HSE06 gives KHCl$_2$ in P2$_1$/m (in the TlHCl$_2$ lattice) a calculated energy gap of 6.69 eV.

WC predicts that Cu8Ga in I4/mmm (-1% uniaxial strain along [001]) has a calculated energy gap of 0.00 eV.

optB88-vdW gives GeSc2Te4 in I-4m2 an E$_f$ of -0.93 eV per atom.

r²SCAN gives K$_3$CuS$_2$ in I4$_1$/amd an E$_f$ of -1.08 eV per atom.

rVV10 predicts that C$_{30}$H$_{18}$ in C2/c has a cell volume per atom of 10.0 Å3/atom. Measurements on it find a volume of 10.65 Å³/atom (296 K, diffraction).

HSE12s+SOC predicts that V5W2 in R-3m (on the lattice of Ta5W2) has an electronic density of states near the Fermi level (within about 0.2 eV) of 0.921 states/eV per atom.

PBEsol gives Nb$_3$Co$_2$PtSi$_3$ in P3m1 a total magnetic moment per atom of 0.07 μB/atom.

MACE-MPA-0 (machine-learned potential) predicts that Rh$_6$FeIr in P$\bar{3}$m1 has an E$_f$ of -0.02 eV per atom.